Simulation summary

trigonal ScHf2N3 [P-3m1] by r2SCAN => shear modulus 183 GPa, Young's modulus 443 GPa
tetragonal TiVSbO6 [P-421m] by r2SCAN+U => shear modulus 108 GPa, Young's modulus 279 GPa
Si2ON2 [Cmc21] by r2SCAN => shear modulus 102 GPa, Young's modulus 244 GPa [lab value: shear modulus 92 GPa (ceramic, hot-pressed), Young's modulus 222 GPa (ceramic, hot pressed with 5 wt% MgO, 99% dense)]
triclinic SrAl4SnO2(BO3)4 [P-1] by r2SCAN => shear modulus 28 GPa, Young's modulus 69 GPa
trigonal ordered Cs1.5Na0.5WS4 [P-3m1] by r2SCAN => shear modulus 8 GPa, Young's modulus 21 GPa
trigonal MgV2F12 [P31c] by r2SCAN+U+rVV10 => shear modulus 17 GPa, Young's modulus 41 GPa
Ti4C3Bi [P63/mmc] by r2SCAN => shear modulus 93 GPa, Young's modulus 234 GPa
triclinic CsLa3In2Se6 [P-1] by r2SCAN => shear modulus 11 GPa, Young's modulus 28 GPa
tetragonal Pb2Bi2Cu2O4TeSe [P4mm] by r2SCAN+rVV10 => shear modulus 27 GPa, Young's modulus 69 GPa
orthorhombic Na2Zn2TeO6 [C2221] by r2SCAN => shear modulus 41 GPa, Young's modulus 106 GPa
cubic Ti3NbC4 [Pm-3m] by r2SCAN => shear modulus 209 GPa, Young's modulus 501 GPa [lab value: Ti0.75Nb0.25C (alloy, Fm-3m): Young's modulus 497 GPa (nanoindentation)]
monoclinic SrPb2In2O8 [P21/m] by r2SCAN => shear modulus 47 GPa, Young's modulus 123 GPa
rhombohedral SrGa2P2 [R-3m] by r2SCAN+rVV10 => shear modulus 50 GPa, Young's modulus 121 GPa
orthorhombic Mg2Zn5AlOF15 [Pmm2] by r2SCAN => shear modulus 45 GPa, Young's modulus 120 GPa
trigonal CaMg3Pt2Ga2 [P3m1] by PBEsol => shear modulus 38 GPa, Young's modulus 95 GPa
rhombohedral Pt3Sc4GeO14 [R-3m] by r2SCAN => shear modulus 122 GPa, Young's modulus 309 GPa
hexagonal Ta3V2BeSi3 [P63/mcm] by LDA => shear modulus 142 GPa, Young's modulus 352 GPa
triclinic Bi2O3 [P-1] by r2SCAN => shear modulus 16 GPa, Young's modulus 41 GPa [lab value: Bi2O3 (β (tetragonal)): Young's modulus 90 GPa (490 nm film on fused quartz, (021) oriented, nanoindentation)]
Ba2ThSn2P4 [P-3m1] by r2SCAN+rVV10 => shear modulus 37 GPa, Young's modulus 91 GPa
CsCu3O2 [P-3m1] by r2SCAN => shear modulus 10 GPa, Young's modulus 26 GPa
L12 Cu3Al [Pm-3m] by r2SCAN => shear modulus 45 GPa
tetragonal Mg2IrB2 [P4/mbm] by r2SCAN => shear modulus 85.1 GPa, Young's modulus 215 GPa
orthorhombic HfO2 [Pbca] by r2SCAN => shear modulus 81 GPa, Young's modulus 213 GPa [lab value: HfO2 (P21/c): shear modulus 109.2 GPa (powder, sonic resonance at room temperature); HfO2 (phase not stated): Young's modulus 220 GPa]
hexagonal ErPdSb [P63mc] by r2SCAN => shear modulus 45 GPa, Young's modulus 116 GPa [lab value: ErPdSb (half-Heusler, F-43m): Young's modulus 123 GPa (polycrystal, PEM)]